Computed values

Compound & Symmetry & Case & Method & Result & lab value \\
\hline
SiSn & P3m1 & - & GW (G0W0 from PBE) & computed band gap 0.6 eV & - \\
purple plague (Al$_{2}$Au) & - & 5 GPa & PBEsol & average volume per atom 17 A^3/atom & Al2Au (Fm-3m) at ambient pressure: volume 18.00 Å³/atom (diffraction) \\